Computed values

PBEsol run on tetragonal BaTiO3 (P4mm), +2% biaxial strain in the (110) plane finished: computed VBM–CBM gap = 1.73 eV; vs measured: unstrained BaTiO3 (tetragonal, P4mm): band gap 3.2 eV (approximate)
HSE06@PBE run on CuPt-ordered Ga0.5Al0.5As (R3m, #160), -1.5% uniaxial strain along [0001] finished: computed Eg^dir = 1.436 eV
MACE-MPA-0 (machine-learned potential) run on Sr2HfRuO6 (I4/m) finished: volume = 13.3 A^3/atom
GFN1-xTB (tight binding) run on ordered WS1.5Se0.5 (P-3m1, #164), +2.4% biaxial strain in the (0001) plane finished: computed Eg^dir = 1.530 eV
PBEsol run on ZrSiO4 (Cmmm, #65) finished: electron effective mass = 0.57 mₑ
PBE run on Ge2Zn2SeTe3 (P4/mmm) (remark: doubtful) finished: density of states within about 0.2 eV of the Fermi energy = 0.226 states/eV per atom
rVV10 run on AlB2As3 (P3m1, #156), +1.6% biaxial strain in the (0001) plane, other dimensions held finished: ⟨dNN⟩ = 2.235 Å, min. Al–1NN distance = 2.545 Å, longest Al bond length in the first coordination shell = 2.697 Å
rVV10 run on MoReTe4 (P-6m2) finished: total density of states (TDOS) at EF = 0.654 states/eV per atom, spin polarisation near the Fermi level = 31.51 %, maximum spin magnetic moment on a single atom = 0.399 Bohr magnetons
r2SCAN run on TiSn2Ba3O9 (P4/mmm, #123) finished: ρ = 6.800 g cm⁻³, ⟨dNN⟩ = 2.192 Å, cell parameter a = 4.096 Å, c = 12.25 Å, mean Sn-site bond distance (CN = 6) = 2.061 Å
LDA run on SnNbS4, 2D sheet finished: work function φ = 5.86 eV
r2SCAN run on ordered Hf0.25Zr0.5Ti0.25Si (Pm, #6), -2% biaxial strain in the (001) plane finished: energy difference ΔE with respect to the unstrained lattice = 14.62 meV/atom, average in-plane normal stress (+ tensile, − compressive) = -7.162 GPa
PBE+D3(BJ) run on ReWS2Se2 (P-6m2, #187), at 6 GPa finished: net spin moment = 0.07 μB per atom
LDA run on α-SnSe (Pnma, #62) finished: computed VBM–CBM gap = 0.48 eV; vs measured: band gap 0.99 eV (orthorhombic (GeS-type, Pnma), single crystal, 20 K, x-polarised optical absorption)
PBEsol run on rock-salt GaAs (Fm-3m) finished: density of states within about 0.2 eV of the Fermi energy = 0.546 states/eV per atom, mean Fermi velocity ⟨vF⟩ = 9.614 10⁵ m/s
MS2 run on ordered MoS0.5Se1.5 (P-3m1, #164), P-3m1 order with 5% unlike pairs (remark: doubtful: it includes the strain energy of another functional's geometry) finished: relative energy vs. P-6m2 ordering = -1.098 meV/atom
PBEsol run on SnTiPb2O6 (Pmm2, #25), +1% biaxial strain in the (100) plane (remark: doubtful) finished: directionally averaged hole effective mass (harmonic mean) = 0.594 mₑ
PBEsol run on SbBPAs (R3m, #160) (remark: without LO-TO splitting) finished: highest Γ-point phonon frequency = 608 1/cm
r2SCAN run on BiSbSeTe2, 2D sheet, +4.5% uniaxial strain in its plane, at right angles to a shortest lattice vector finished: electron affinity (EA) = 4.82 eV
PBEsol run on AgCu2Sn (F-43m) finished: volume = 15.5 A^3/atom
PBEsol run on ordered Hf0.5Zr0.5SnO4 (Cmm2, #35) finished: electron effective mass = 0.41 mₑ
rev-vdW-DF2 run on ordered Sn0.5Ge0.5S (Pmn2_1, #31), +1.8% shear strain between [001] and [100] finished: directionally averaged hole effective mass (harmonic mean) = 0.320 mₑ, energy difference ΔE with respect to the unstrained lattice = 0.949 meV/atom, shear stress = 0.740 GPa
r2SCAN run on MoTiHf2N4 (P4mm, #99) finished: heat of formation = -1.55 eV/atom
PBE+U run on MnTe2O6 (P2_1/c, #14) finished: heat of formation = -1.62 eV/atom
PBE0@PBE run on ZrHf2S2Se4 (Cm, #8), at 2 GPa finished: computed VBM–CBM gap = 1.80 eV
GW (G₀W₀@LDA) run on Ga2PAs (P3m1) finished: computed Eg^dir = 1.263 eV; vs measured: GaP0.5As0.5 (alloy, F-43m): smallest direct gap 2.04 eV (polycrystal, 1e+17 carriers per cm³, 300 K, electroreflectance)
PBEsol run on Ni2Co3Fe (P3m1, #156) finished: ρ = 9.267 g cm⁻³, ⟨dNN⟩ = 2.438 Å, cell parameter a = 2.454 Å, c = 24.05 Å, mean Ni-site bond distance (CN = 12) = 2.458 Å
PBEsol run on GaY3N4 (P3m1, #156) finished: ρ = 5.099 g cm⁻³, ⟨dNN⟩ = 2.147 Å, cell parameter a = 3.768 Å, c = 20.80 Å, mean Y-site bond distance (CN = 4) = 2.236 Å
r2SCAN+rVV10 run on Mo2BiTlO6 (Pmm2, #25), +3% biaxial strain in the (100) plane, other dimensions held finished: density of states within about 0.2 eV of the Fermi energy = 0.267 states/eV per atom, average in-plane normal stress (+ tensile, − compressive) = 11.00 GPa
PBEsol run on VTa4N5 (I4/m, #87) finished: ρ = 13.76 g cm⁻³, ⟨dNN⟩ = 2.123 Å, cell parameter a = 6.872 Å, c = 4.317 Å, mean Ta-site bond distance (CN = 6) = 2.189 Å
LDA run on rocksalt ScN, -3% biaxial strain in the (001) plane finished: lowest optical phonon frequency at Γ (imaginary shown as negative) = 228.0 1/cm
r2SCAN run on LaLuAl2O6 (P-3m1), at 3 GPa finished: ΔV/V = -1.642 %
r2SCAN run on WReS3Se, 2D sheet, on the lattice of NbWS3Se finished: density of states within about 0.2 eV of the Fermi energy = 0.502 states/eV per atom